We ran r2SCAN ΔSCF on r2SCAN+rVV10 geometries on an F atom (bonded to C; F-C 1.37 Å; one of 4 alike) of intact adsorbed hexafluorobutadiene on clean GaN(10-10) (coverage 1.01 × 10¹⁴ cm⁻²) (remark: its lab check passed, but had no case like this) and found that its core-level F 1s binding energy (from the vacuum level of the adsorbate-free surface, calibrated to one measured line) is 691.16 eV.
We ran r2SCAN+rVV10 on the band of the symmetric In-C stretch of CH3 bonded to In (one mode per cell) at the reacting site after the step Hf-O-H* + InMe3 → Hf-O-InMe2* + CH4 (earlier: HfCl4 binds at O-H and loses Cl as HCl, then H2O replaces the grafted group's Cl with OH, releasing HCl (three times)) on (101)-oriented alpha-cristobalite SiO2 with 4.9 Q3 Si-OH surface sites per nm² (computational cell 1.6 nm² in area) (remark: the product may have lower forms) and found that its mean length of the stretching bonds is 2.140 Å and its Cartesian force constant between the bond's two atoms (along the bond) is 10.4 eV/Å².
We ran PBEsol on HSE06 geometries on Na on Mg's site next to Ti on Mg's site in MgO (Fm-3m) (charge 0, spin 1/2, about Cs symmetry, nucleus: Mg with 6 O at 2.08 to 2.13 Å, 2.98 Å from the atom with the most spin, mean of 2 alike) (remark: the isotropic part lacks core polarization) and found that its isotropic ²⁵Mg hyperfine coupling a is -0.97 MHz and its axial ²⁵Mg hyperfine coupling b (A∥ = a + 2b) is -0.18 MHz.
When dinickel silicide (Ni2Si) (#62) (Co2Si-type, b < a < c) is calculated with RPBE, the lattice constant a is 5.073 Å, the lattice constant b is 3.756 Å and the lattice constant c is 7.118 Å. When Ni2Si (Pnma) is measured, a = 4.992 Å (orthorhombic Pnma, Pnma setting, diffraction, on the paper's own axes).
We ran ωB97M-V/SMD//B3LYP-D4 on the INT2 structure on the aqueous-phase pathway for Hf–O scission of Hf(OH)F2-OHf(OH)3 (a molecular model of HfO2) by the HF2⁻ anion (3 further explicit waters, etchant at 1 mol/L, a path on which the metal first binds the new group; at this point: with the bond whole and a new group other than water on the metal) and found that its Hf-O Wiberg bond order (bond to the leaving group) is 0.45, its intrinsic atomic orbital charge on the central Hf is 1.84 e and its intrinsic atomic orbital charge on the leaving O is -0.83 e.
We ran r2SCAN on a Zn atom (bonded to 4 O; 3.35 Å from the defect) at interstitial H (charge -1; as a hydroxyl; nearest metals Ga at 2.5 Å, Ga at 2.6 Å, Zn at 2.6 Å, Zn at 2.9 Å and Zn at 3.4 Å) in a-Ga-Zn-O (cation ratio Ga:Zn = 1:1) (remark: not checked against measurements; a learned potential made the glass; metals trap two of the electrons; includes a lasting rearrangement of the glass; without the cell's charged background, about 0.2 eV higher per unit of positive charge; with the core hole its sign may differ) and found that its initial-state Zn 1s binding-energy shift (relative to its element's mean in the defect-free film) is -0.20 eV and its initial-state Zn 1s binding-energy shift (relative to the same atom without the defect) is 0.02 eV.
When cleavage of Hf–O in Hf(OH)3–OTi(OH)3 by H2O2 (aq., O–O intact), doped or mixed HfO2 cluster model (with 3 extra explicit water molecules and 1 M etchant, route where the new group first attaches to the metal) is calculated with ωB97M-V/SMD//B3LYP-D4 (remark: this method missed its lab check; the change with temperature is unreliable; the metal has fewer neighbors than in many solids, so may react far more easily than its film; the metal may hold too few waters; ωB97M-V's barriers on metals are below measured ones; forms with a further bridge, which can be much lower, were left out), the Gibbs energy barrier at 80 °C (largest rise from the reactants or any minimum reached first) is 59.0 kJ/mol and the log10 of the Eyring rate per bond in s⁻¹ (80 °C, 1 mol/L of etchant) is 4.1.
When V(Ga)-Si(Ga) in zinc-blende gallium arsenide (lowest-energy configuration for each charge state) is calculated with DD-r2SCAN, the lowest principal value of the elastic dipole (positive if it expands the crystal) (charge -1, Fermi level at the valence band top) is -12.2 eV, the middle principal value of the elastic dipole (positive if it expands the crystal) (charge -1, Fermi level at the valence band top) is -6.4 eV and the highest principal value of the elastic dipole (positive if it expands the crystal) (charge -1, Fermi level at the valence band top) is -5.1 eV.
We ran optB86b-vdW on r2SCAN geometries on vacancy-mediated migration of K in scandium trialuminide (Al3Sc) (#221) (Al-site species + V_Al pair, chemical-potential range cut off by elemental precipitation or spontaneous vacancies, stability against other compounds not imposed) (remark: the same calculation in r2SCAN missed its lab check; diffusion in real samples may be far faster) and found that its activation energy of diffusion with equilibrium vacancies (Al-rich) is 2.22 eV and its activation energy of diffusion with equilibrium vacancies (Sc-rich) is 1.58 eV.
When a single Os atom adsorbed on Ru(10-10) is calculated with transition-state theory on RPBE with PBEsol's prefactor (remark: the same calculation in r2SCAN+rVV10 missed its lab check on barriers; functionals disagree on its spin; the slab's magnetism may be an artefact), the rate per path of hopping in the second easiest direction (25 °C) is 4.4e-07 s⁻¹, the rate per path of hopping in the second easiest direction (100 °C) is 0.0023 s⁻¹, the rate per path of hopping in the second easiest direction (250 °C) is 41 s⁻¹ and the rate per path of hopping in the second easiest direction (400 °C) is 9200 s⁻¹.
We ran RPBE on the fcc Rh Σ11 (113)[1-10] symmetric tilt GB with Mo at the boundary (solute concentration per unit boundary area: 1.19 nm⁻²) (remark: the same calculation in r2SCAN missed its lab check; the solute's site lies off the boundary plane) and found that its segregation energy from its most stable site in bulk Rh (negative if bound) (most stable site) is -0.01 eV.
We ran PBEsol on the ledge along [011] on the (100)-oriented surface of nickel (Ni) (#225) (unreconstructed monolayer-high step modeled by a (5 -1 1) vicinal slab with 6.1 Å terraces, at the Ni site having 10 neighbors within a radius of 2.94 Å) and found that its outward displacement from the bulk site (normal to the vicinal surface) is 0.07 Å, its mean change in its bond lengths from the bulk is -0.2 %, its centre of its occupied d states (relative to the Fermi level) is -1.90 eV and its atomic magnetic moment is 0.67 μB.
We ran PBEsol on Cl diffusion along the Σ3(112)[1-10] symmetric tilt GB in fcc Cu (remark: the same calculation in r2SCAN missed its lab check) and found that its segregation energy from its most stable site in bulk Cu (negative if bound) is -0.50 eV.
When an O atom (bonded to Mo) of intact adsorbed MoOCl4 on bare (-111) surface of monoclinic HfO2 (coverage 0.76 × 10¹⁴ cm⁻²) is calculated with r2SCAN on r2SCAN+rVV10 geometries (remark: less sure, as electrons probably drifted into a level that the hole pulls down), the Bader charge of O (with the core hole, counting its charge) is -0.50 e and the adsorbate's gain of Bader electrons with the core hole (which overstates the charge transfer) is 0.31.
We ran PBEsol on HSE06 geometries on Zr(Al)-Ge(Al) in alpha-aluminum oxide (charge -1, spin 1/2, about C3 symmetry, nucleus: O with 4 Al at 1.86 to 1.98 Å, 3.03 Å from the atom with the most spin, mean of 3 alike) and found that its isotropic ¹⁷O hyperfine coupling a is -20.1 MHz, its axial ¹⁷O hyperfine coupling b (A∥ = a + 2b) is -2.07 MHz, its quadrupole coupling eQVzz/h of ¹⁷O is 2.09 MHz and its net spin on the atom (in its Voronoi cell) is 0.027 electrons.
We ran HSE06-D3(BJ)//r2SCAN+rVV10 on the reaction O-H* + GaBr3 → O-GaBr2* + HBr (first ligand exchange) on hydroxylated β-Ga2O3(010), with 5.8 terminal OH and 5.8 bridging OH per nm² (1.37 nm² cell) (remark: not checked against measurements) and found that its adsorption energy before reaction (negative if bound) is -1.95 eV, its reaction energy (from the separated reactants to the separated products) is -0.68 eV, its reaction energy (from the separated reactants to the separated products, at the best site found) is -1.25 eV, its reaction energy (from the separated reactants to the adsorbed products, before desorption) is -1.12 eV and its desorption energy of the gaseous product is 0.44 eV.
When a regular Si-Si bond near the interface of SiO2 on Si(001) after nitridation of the SiO2, with 2 Cl atoms added (1.2 Å from interface 1 on the Si side) is calculated with HISS (remark: one site in one model; the defect moves or rebonds away from this site; not checked against measurements), the binding energy (positive if bound) relative to 2 free Cl atoms (charge 0 before and after) is 3.26 eV and the binding energy (positive if bound) relative to 2 free Cl atoms (Fermi level at mid-gap of Si) is 3.26 eV.
We ran r2SCAN on the 13 O atoms (those within 4 Å of the defect) at an O vacancy holding one H (charge +1; as H on metal; the missing O was bonded to 3 Ga; nearest metals Ga at 1.8 Å, Ga at 1.8 Å, Ga at 3.3 Å, Ga at 3.4 Å and Ga at 3.4 Å) in amorphous 1:3:2 indium-gallium-zinc oxide (remark: not checked against measurements; a learned potential made the glass; without the cell's charged background, about 0.2 eV higher per unit of positive charge) and found that its mean initial-state O 1s binding-energy shift (relative to the same atoms without the defect) is -0.18 eV.
When the reaction Si3H8* → SiH3SiHSiH3* + H* on Si-terminated IrSi(011) (axes b < a < c) precovered with 2.5 CH2CHCH2 per nm² (1.57 nm² cell) is calculated with rev-vdW-DF2 (remark: this method missed its lab check on clean surfaces' barriers; the layer rearranges into a higher form than its reference, and a lower one may exist; it binds differently on the clean surface; the clean surface's value is doubtful), the energy of the transition state less that on the clean surface, both relative to the gas is 1.00 eV.
When HfO2 in the orthorhombic Pbcn structure with 6.25% Ba and 12.5% Nb substitution on the cation sublattice (0 GPa, Hf26Nb4Ba2O64 quasirandom supercell, single configuration) is calculated with r2SCAN+rVV10, the mean Bader charge of Nb is 2.88 e, the mean Bader charge of Hf is 2.73 e, the mean Bader charge of Ba is 1.57 e and the mean Bader charge of O is -1.34 e.
We ran r2SCAN+rVV10//rev-vdW-DF2 on the reaction Co(Me-amd)2* → Co(CH3NC(CH2)NCH3)(Me-amd)* + H* on Si-terminated CoSi2(111) precovered with 16.1 Si per nm² (1.49 nm² cell, Me-amd: N,N'-dimethylacetamidinate) (remark: the same calculation in rev-vdW-DF2 missed its lab check on clean surfaces' barriers; the clean surface was searched harder than the layer; may be bound too weakly, as this method favours another spin) and found that its energy of the transition state less that on the clean surface, both relative to the gas is 1.05 eV.
When vacancy-mediated migration of Nb in Ta2AlC (#194) (on the Al sublattice, in a pair with one Al vacancy) is calculated with r2SCAN, the magnetic moment of Nb (at the transition state) is 0 μB, the relaxation volume (at the transition state) is 4.3 Å³, the shortest Nb-Al distance (at the transition state) is 2.62 Å and the shortest Nb-Ta distance (at the transition state) is 2.66 Å.
We ran PBEsol on Ti diffusion along the Σ7(321)[-111] STGB in fcc Ir (remark: the same calculation in r2SCAN missed its lab check) and found that its energy of the substitutional Ti above the most stable state of Ti there is 0.00 eV and its energy of the pair of substitutional Ti and a vacancy on Ir sites above the most stable state of Ti there is 1.24 eV.
We ran BEEF-vdW on rev-vdW-DF2 geometries on an ordered monolayer of the phosphonic acid C12H27O3P (R-PO(OH)2 → RPO3H* + H*, R = dodecyl, H* on a surface anion) on bare wurtzite ZnO(10-10) (remark: not checked against measurements; a small difference, which magnifies errors; at one density or more, a proton has passed between the heads, so the equation gives their average form) and found that its reaction energy per added molecule (on going from 2.98 to 3.98 per nm², negative if favourable) is -1.9 eV.